Simulation summary

Crystal, Space group, System, Method, Remark, Highest Γ-point phonon frequency [1/cm], observed
silicon, C2/m, 2 GPa, DFT (PBEsol), without LO-TO splitting, 544, "Si (Fd-3m) at ambient pressure: highest zone-centre phonon 521 cm⁻¹ (at room temperature, by Raman spectroscopy)"